Computed values

the cobalt nickel silicide Co3Ni2Si10 in R-3m was studied in PBEsol, where its mean atomic volume equals 13 Å3/atom.
Within PET-OMAD-S (machine-learned potential), InAlAsN in Pmm2 (under biaxial strain of -0.75% in the (001) plane) (remark: doubtful: it relaxed to a cell whose proportions differ from the given one's by over 8%) is found to have a mean atomic volume of 18 Å3/atom.
Experiment gives unstrained Tc (P63/mmc) a volume of 14.30 Å³/atom (diffraction). hcp Tc in P63/mmc (-1.2% uniaxial strain along [1-100]) was studied in vdW-DF-cx, where its mean atomic volume equals 14 Å3/atom.
Within PET-MAD-S 1.6+D3(BJ) (machine-learned potential), Zn2SeTe in P-4m2 (-1% uniaxial strain along [110]) is found to have a mean atomic volume of 25 Å3/atom.
Within PBE, the lead strontium tin oxide PbSrSn2O6 in Fm-3m is found to have a mean atomic volume of 14 Å3/atom.
Fe2Ga in Cmmm (at 6 GPa) was studied in MACE-MPA-0 (machine-learned potential), where its mean atomic volume equals 12 Å3/atom.
Co2TiAg in Pmm2 was studied in MACE-MPA-0 (machine-learned potential), where its mean atomic volume equals 14 Å3/atom.
Within LDA, the lead germanide PbGe7 in Pmm2 is found to have a mean atomic volume of 24 Å3/atom.
Experiment gives HfN (Fm-3m) a volume of 11.53 Å³/atom (diffraction). rocksalt hafnium(III) nitride in Fm-3m was studied in PBE, where its mean atomic volume equals 12 Å3/atom.
RuCoNiSi6 in P3m1 (+0.75% biaxial strain in the (0001) plane) was studied in MACE-MPA-0 (machine-learned potential), where its mean atomic volume equals 14 Å3/atom.
In experiments on unstrained SiO2 (Cc), the volume is 14.74 Å³/atom (diffraction). Within non-SCC DFTB (tight binding), silicon(IV) oxide in Cc (+3% axial strain in the [010] direction) is found to have a mean atomic volume of 15 Å3/atom.
Within EAM (force field), the Pt-Ag compound PtAg in P-6m2 (+1.5% axial strain in the [0001] direction) is found to have a mean atomic volume of 16 Å3/atom.
Within PET-MAD-S 1.6 (machine-learned potential), CuPt-ordered InP0.5As0.5 in R3m is found to have a mean atomic volume of 27 Å3/atom.
Cs2PbGeO4 in C2 was studied in SevenNet-0+D3(BJ) (machine-learned potential), where its mean atomic volume equals 24 Å3/atom.
Within PBEsol, the bismuth cobalt sulfide BiCoS3 in P4mm (+1% axial strain in the [001] direction) is found to have a mean atomic volume of 19 Å3/atom.
ordered MoS1.25Se0.75 in Pm (Pm-type order, 25% pairs of dissimilar atoms) was studied in LDA, where its mean atomic volume equals 18 Å3/atom.
the ruthenium hafnium tantalum silicide Ru4HfTaSi4 in P4/mmm was studied in r²SCAN, where its mean atomic volume equals 15 Å3/atom.
When unstrained PtS2 (P-3m1) is measured, the volume is 18.26 Å³/atom (diffraction). platinum disulphide in P-3m1 (under biaxial strain of -1% in the (0001) plane) was studied in PET-MAD-S 1.6+D3(BJ) (machine-learned potential) (remark: doubtful: it relaxed to a cell whose proportions differ from the given one's by over 8%), where its mean atomic volume equals 18 Å3/atom.
Within MACE-MPA-0 (machine-learned potential), the sodium lithium niobium oxide NaLiNb2O6 in R3 (under biaxial strain of +1.5% in the (0001) plane) is found to have a mean atomic volume of 12 Å3/atom.
SnSi4C5 in I-4 (at 3 GPa) was studied in PET-OMat-S (machine-learned potential), where its mean atomic volume equals 11 Å3/atom.
Within PET-OMat-S (machine-learned potential), Mn3Co3AsP2 in P-62m is found to have a mean atomic volume of 12 Å3/atom.
NbSbO5 in Cc (under biaxial strain of -0.8% in the (001) plane) was studied in PBE, where its mean atomic volume equals 12 Å3/atom.
Within LDA, the strontium hafnium titanium oxide Sr2HfTiO6 in C2/m is found to have a mean atomic volume of 12 Å3/atom.
the titanium aluminum carbide TiAl3C3 in P63/mmc (under biaxial strain of -1% in the (0001) plane) was studied in PBE, where its mean atomic volume equals 11 Å3/atom.
Within r²SCAN, LaSnAlTiO6 in F-43m is found to have a mean atomic volume of 11 Å3/atom.
Cd2HgSeTe2 in P3m1 was studied in WC, where its mean atomic volume equals 33 Å3/atom.
CaIrS2O in Cmcm (pressurized to 10 GPa) was studied in PBE, where its mean atomic volume equals 15 Å3/atom.
Within PBEsol, the Pt-Ag-Cu-Ga compound PtAgCuGa in Pmmm is found to have a mean atomic volume of 14 Å3/atom.
HfZrSi2O8 in C222 was studied in PBEsol, where its mean atomic volume equals 11 Å3/atom.
RuNiAl3 in I4mm was studied in SevenNet-l3i5 (machine-learned potential), where its mean atomic volume equals 13 Å3/atom.
In the lab, unstrained BN (F-43m) shows a volume of 5.91 Å³/atom (diffraction). Within r²SCAN, BN in F-43m (-1.2% uniaxial strain along [110]) is found to have a mean atomic volume of 6 Å3/atom.
Ga3AlAs4 in P3m1 was studied in PET-OMAD-S (machine-learned potential), where its mean atomic volume equals 23 Å3/atom.